Computed values

- Mg2Ga2S2Se3 (space group P-3m1), sheet, 1 layer: TM calculated band gap 1.3 eV
- VMoTiO<sub>6</sub>(100) surface (space group P4<sub>2</sub>nm, #102), 4.7 Å slab: r²SCAN calculated band gap 0.0 eV
- Al<sub>2</sub>GaAs<sub>3</sub>(010) surface (space group Cmc2<sub>1</sub>, #36), 10.4 Å slab: HSEsol calculated band gap 1.9 eV
- Zn<sub>2</sub>Pt<sub>2</sub>La (space group I4/mmm, #139): r2SCAN+SOC calculated band gap 0.0 eV
- Cd<sub>8</sub>Se<sub>3</sub>STe<sub>4</sub> (space group Pm, #6): HSE calculated band gap 1.0 eV
- TiPdSi (space group Pnma), (001) surface, 11.0 Å film: GGA-PBEsol calculated band gap 0.0 eV
- WVGeSi<sub>3</sub>(110) surface (space group P4mm, #99), 11.3 Å slab: rMS-RPBEl calculated band gap 0.0 eV
- Mn2FeB2 (space group P4/mbm), (101) surface, 9.0 Å film: HISS calculated band gap 0.0 eV
- InAuZr(11-20) surface (space group P6<sub>3</sub>mc, #186), 6.9 Å slab: r2SCAN+SOC calculated band gap 0.0 eV
- Sn<sub>2</sub>CuPdLa(100) surface (space group P4/nmm, #129), 6.7 Å slab: HISS calculated band gap 0.0 eV
- Sc2CuS (space group Cmcm), (001) surface, 11.2 Å film: HSE calculated band gap 0.0 eV
- ordered Mg<sub>0.25</sub>Zn<sub>0.75</sub>O (space group C2/m, #12): HSE calculated band gap 3.1 eV; vs experimental value: Mg0.25Zn0.75O (alloy, wurtzite, P63mc): band gap 3.8 eV (film, 300 K, optical absorption)
- CdTlAsBr<sub>6</sub> (space group P312, #149): HSE calculated band gap 3.3 eV
- Cu<sub>4</sub>PdPt<sub>5</sub>(110) surface (space group P4/mmm, #123), 3.9 Å slab: r²SCAN calculated band gap 0.0 eV
- Ac<sub>2</sub>CsF<sub>7</sub>(100) surface (space group Cmmm, #65), 7.8 Å slab: GGA-PBEsol calculated band gap 5.7 eV
- MoFe<sub>2</sub>(10-10) surface (space group P6<sub>3</sub>/mmc, #194), 4.0 Å slab: HSEsol calculated band gap 0.0 eV
- vanadium (space group Im-3m, #229): r2SCAN+D3(BJ) calculated band gap 0.0 eV; vs experimental value: band gap 0 eV (a metal, no gap)
- Fe4Pd4Ni (space group I4/mmm): SOGGA calculated band gap 0.0 eV
- Cu<sub>3</sub>Au(110) surface (space group Pmmm, #47), 8.6 Å slab: HSE calculated band gap 0.0 eV; vs experimental value: bulk Cu3Au (phase not stated): band gap 0 eV (metallic, no gap)
- Ga<sub>4</sub>CdSb<sub>4</sub>Te (space group Cm, #8): HSE calculated band gap 0.6 eV; vs experimental value: Ga4CdSb4Te (alloy, F-43m): band gap 0.8 eV (300 K, handbook value)
- AlFe<sub>3</sub>Sc<sub>2</sub> (space group P6<sub>3</sub>/mmc, #194): HSE calculated band gap 0.0 eV
- WVNb<sub>2</sub>C<sub>3</sub> (space group R3m, #160): BEEF-vdW calculated band gap 0.0 eV
- CoPt2 (space group I4/mmm), (110) surface, 5.7 Å film: HSE calculated band gap 0.0 eV
- AuAg5 (space group P4/mmm), (110) surface, 6.1 Å film: HISS calculated band gap 0.0 eV
- Al<sub>4</sub>Ga<sub>2</sub>Ba (space group Cmmm, #65): HSE calculated band gap 0.0 eV
- InAlSb2 (space group P-4m2), (100) surface, 20.2 Å film: HSE calculated band gap 1.2 eV
- Sn<sub>2</sub>In<sub>2</sub>AuSb(11-20) surface (space group R-3m, #166), 10.7 Å slab: HSE calculated band gap 0.0 eV
- InCd<sub>3</sub>Ir<sub>2</sub>Sr<sub>4</sub> (space group Cm, #8): HSE calculated band gap 0.0 eV
- Cu<sub>4</sub>As(110) surface (space group I4/m, #87), 12.3 Å slab: HSE calculated band gap 0.0 eV
- InZnPS (space group R3m, #160): HISS calculated band gap 2.1 eV
- Ta<sub>2</sub>ZrHfSi<sub>2</sub>, (100) slab, around 8 angstroms thick, outermost tantalum swapped out for molybdenum: HISS calculated band gap 0.0 eV
- ZrMo2O8 (space group C2/c): HLE17 calculated band gap 3.0 eV